DFT results

According to r2SCAN+rVV10, C6H8BKN4 (space group Cmc21, No. 36) has an average volume per atom of 10.4 Å^3/atom. In experiments on C6H8BKN4 (Cmc21), the volume is 10.98 Å³/atom (150 K, diffraction).

At the DFT (r2SCAN) level, Fe2O4Y(10-110) (space group R-3m, No. 166) (O-terminated, with Fe (out of FeO), O, O (out of FeO), Y, FeO and O beneath) shows an E_surf of 1.11 J m⁻².

According to r2SCAN with HSE06 band edges, a F dopant on an O site in thortveitite (O7Sc2Si2) (space group C2/m, No. 12) (Wyckoff 8j, x = 0.24, y = 0.16, z = 0.21) has a FWHM at 300 K of the luminescence from hole capture by a centre of charge 0 of 0.73 eV.

At the hybrid DFT (HSE06) level, the (001) surface of Rb2CrO4 (space group Pnma) (ending in Rb over 2 O, from the bulk band edges) shows a valence band maximum below the vacuum level of 6.37 eV.

According to DFT (r2SCAN), the (001) surface of Sr5Ge3 (space group I4/mcm) (ending in half a plane of Ge over 2 Sr) has an outward displacement of the outermost Ge atoms relative to the slab centre of -0.74 Å.

According to DFT (r2SCAN), the (111) surface of GdAg2In (space group Fm-3m) (ending in Gd over Ag and, on the other side, ending in Ag over In) has a mean surface energy γ of 1.13 J m⁻² and an average of the principal surface stresses (mean of both faces, tension positive) of 1.9 N/m.

According to r2SCAN with HSE06 band edges, Ga on Cd's site in CdGaPS (space group R3m) has a (0/+1) thermodynamic transition level above the valence band edge of 2.11 eV and a (0/+1) thermodynamic transition level below the conduction band edge of 0.02 eV.

At the DFT (r2SCAN) level, a neutral Nb monovacancy in B4C4Nb7 (space group Immm, No. 71) (Wyckoff 4j, x = 0.5, y = 0, z = 0.08, niobium-rich growth) shows a defect formation energy without geometry optimisation of 4.76 eV and a Δμ_tot of 0.0 μB.

At the r2SCAN+rVV10 level, GdRbS2(0001) (space group R-3m, No. 166) (terminated by half a plane of Rb, with S beneath, from the bulk band edges) shows a valence band maximum below the vacuum level of 1.92 eV.

At the DFT (r2SCAN) level, GeN2Sr2(010) (space group Cmce, No. 64) (Sr-terminated, with N beneath) shows an isotropic part of the surface stress tensor (positive for tension) of 1.3 N/m.

According to r2SCAN+rVV10, FeMnY2 (space group R3m, No. 160) has a distance between the nearest manganese and iron atoms of 2.25 Å, a distance between the nearest yttrium and iron atoms of 2.98 Å and a distance between the nearest yttrium and manganese atoms of 3.01 Å.

According to DFT (r2SCAN), O7Si2Y2(001) (space group P21/m, No. 11) (terminated by 2 O, with Si beneath, from the bulk band edges) has an electron affinity (EA) of 2.44 eV.